Calculated properties

Task: estimate the HSE06 hybrid DFT result for W2RuSe4 (P-1).
Answer: computed least direct gap 1.05 eV

Task: estimate the HSE06 hybrid DFT result for BiTl3O3 (P-1).
Answer: computed least direct gap 1.89 eV

Task: estimate the HSE06 hybrid DFT result for IrBa3O6 (P21/c).
Answer: computed least direct gap 1.88 eV

Task: estimate the HSE06 hybrid DFT result for Mo5O2S8 (Cmcm).
Answer: computed least direct gap 1.80 eV and computed band gap with spin-orbit coupling 1.57 eV

Task: estimate the HSE06 hybrid DFT result for V2BaO6 (C222).
Answer: computed least direct gap 4.40 eV

Task: estimate the HSE06+D3 result for Cu3AsO4 (Cm) (no spin).
Answer: computed least direct gap 1.25 eV and density 5.91 g/cm³

Q: What does HSE06 hybrid DFT give for Cu2MgSiTe4 (I-42m)?
A: The computed least direct gap is 1.62 eV and the computed band gap with spin-orbit coupling is 1.34 eV.

Task: estimate the HSE06+D3 result for SbAsTeSeS (P21/c).
Answer: computed least direct gap 1.41 eV, computed band gap with spin-orbit coupling 1.19 eV, density 5.61 g/cm³ and energy above competing phases 37 meV/atom

Q: What does HSE06 hybrid DFT give for GaMg2SbN4 (Pc)?
A: The computed least direct gap is 2.92 eV and the computed band gap with spin-orbit coupling is 2.93 eV.

Q: What does HSE06 hybrid DFT give for Ba2GeSiN4 (Cmc21)?
A: The computed least direct gap is 2.44 eV.

Task: estimate the HSE06 hybrid DFT result for ZnCd2Se3 (Pnma).
Answer: computed least direct gap 1.90 eV and computed band gap with spin-orbit coupling 1.76 eV
Experiment gives ZnCd2Se3 (alloy, P63mc) a band gap of 1.99 eV (295 K, photoluminescence).

Q: What does HSE06 hybrid DFT give for GeSi (P3112)?
A: The computed least direct gap is 2.36 eV and the computed band gap with spin-orbit coupling is 1.90 eV.
Measurements on Si0.5Ge0.5 (alloy, amorphous) find an optical gap of 1.43 eV (film, hydrogenated a-Si,Ge:H, about 50 at.% Ge, magnetron sputtered, Tauc plot).

Q: What does r2SCAN meta-GGA give for SnBa3Si2O8 (C2)?
A: The computed least direct gap is 3.73 eV.

Task: estimate the HSE06 hybrid DFT result for MgK4Te3 (P21).
Answer: computed least direct gap 2.72 eV and computed band gap with spin-orbit coupling 2.51 eV

Q: What does r²SCAN+U+rVV10 give for Mn2O7Se (P-3)?
A: The computed least direct gap is 1.53 eV and the computed band gap with spin-orbit coupling is 1.44 eV.

Task: estimate the HSE06 hybrid DFT result for orthorhombic Gd2Si2O7 (Pnma).
Answer: computed least direct gap 6.91 eV